Computed values

YAlO<sub>3</sub> (R3m); PBEsol (remark: doubtful); hole mass (harmonic mean over directions) 1.583 m_e
ZnGaAlO<sub>4</sub> (Imma), +2.4% biaxial strain in the (001) plane; PBEsol; longest distance from Ga to its first shell of neighbours 2.009 Å; strain normal to the (001) plane -2.667 %
BiSbTe<sub>3</sub> (P3m1); LDA; calculated smallest direct gap 0.241 eV
Cr<sub>6</sub>BPb<sub>5</sub>C (Amm2); PBE; formation energy 0.4 eV per atom
ordered Ca<sub>0.5</sub>Sr<sub>0.5</sub>ZrO<sub>3</sub> (Cmmm); rigid-ion Morse (force field); shear modulus (Hill average) 98.66 GPa; Young's modulus (Hill average) 247.9 GPa; energy relative to the Amm2 structure -39.32 meV/atom
Cd<sub>7</sub>S<sub>6</sub>Se (R3m); Stillinger-Weber (force field); lowest optical phonon at the zone centre (negative if imaginary) 37.14 cm⁻¹
NbVN<sub>2</sub> (P3m1), +1% uniaxial strain along [1-100]; PBE; lattice constant a 3.126 Å; lattice constant c 5.711 Å; density 5.952 g/cm³; mean distance to the nearest neighbour 1.910 Å; shortest distance from V to its first shell of neighbours 1.843 Å; longest distance from V to its first shell of neighbours 1.945 Å
B2 FeCo; PBE; magnetic moment 2.3 μB per atom; vs expt.: saturation moment per atom = 2.35 μB (CuZn type, 0 K, ordered state)
CoSO<sub>4</sub> (Cmcm); PET-OMat-S (machine-learned potential) (remark: without LO-TO splitting); highest zone-center phonon 1152 cm⁻¹
In<sub>2</sub>AlN<sub>3</sub> (P3m1), +2% biaxial strain in the (10-10) plane; SevenNet-0+D3(BJ) (machine-learned potential); energy relative to the unstrained cell 8.573 meV/atom; mean in-plane stress, positive in tension 4.874 GPa
anatase-type ZrO<sub>2</sub>, on the lattice of SnO2; GW (G0W0 from PBE); calculated smallest direct gap 5.812 eV; vs expt.: unstrained ZrO2 (monoclinic, P21/c): smallest direct gap = 5.3 eV (electron energy loss spectroscopy)
ordered GeS<sub>0.25</sub>Se<sub>0.75</sub> (Pm), +0.5% biaxial strain in the (001) plane; rev-vdW-DF2; energy relative to the unstrained cell 0.270 meV/atom; mean in-plane stress, positive in tension 0.478 GPa
Cd3ZnSe4 (P3m1), +1.5% uniaxial strain along [11-20]; Stillinger-Weber (force field); volume 27 Å³ per atom
CsTiOSe (Pmm2), on the lattice of RbTiOSe; PBEsol; density of states within about 0.2 eV of the Fermi level 0.530 states/eV per atom; mean Fermi velocity 2.055 10⁵ m/s; spin polarisation near the Fermi level 81.32 %; largest spin moment on one atom 0.639 μB
FeCoO3 (R-3); PBE+rVV10L; density of states within about 0.2 eV of the Fermi level 0.810 states/eV per atom; spin polarisation near the Fermi level 5.27 %; largest spin moment on one atom 3.279 μB
ordered Hf<sub>0.25</sub>Zr<sub>0.75</sub>O<sub>2</sub> (P-4m2), -2.4% biaxial strain in the (001) plane; HSE06; calculated smallest direct gap 6.021 eV